crystal & space group & system & theory & remark & net moment [μB/atom] & expt. \\
\hline
Mg2Fe2OF6 & Fd-3m & - & PBE+U & - & 0.00 & - \\
trigonal K2RhF6 & P-3m1 & - & HSE03 & - & 0.11 & - \\
CrNbS4 & - & sheet & PBE & - & 0.00 & - \\
trigonal FePd & P3m1 & - & PBEsol & - & 1.56 & FePd (alloy, Fm-3m): saturation moment per atom 1.685 μB (magnetic induction) \\
monoclinic FeCoNi & P2/m & - & PBEsol & - & 1.67 & Fe0.333Co0.333Ni0.333 (alloy, Fm-3m): saturation moment per atom 1.702 μB (5 K, SQUID magnetometry) \\
tetragonal MnGa2Se4 & I-42m & - & PBE & not the ground state & 0.71 & - \\
SrFe2P4O14 & P-1 & spins ferromagnetic & PBEsol0 & - & 0.48 & - \\
Ca2CoSi2O7 & P-421m & spins ferromagnetic & r²SCAN0 & - & 0.25 & - \\